Computed values

PBE predicts that CrB-type NbB has a cell volume per atom of 11.5 Å³/atom. When it is measured, the volume is 11.39 Å³/atom (diffraction).
r²SCAN gives YPt<sub>2</sub>Si<sub>2</sub> [#129] a cell volume per atom of 17.1 Å³/atom.
r²SCAN predicts that YBiO2Cl2 [P4mm] has a cell volume per atom of 17.8 Å³/atom.
PBE predicts that BaPdSi<sub>3</sub> [#107] has a cell volume per atom of 20.1 Å³/atom.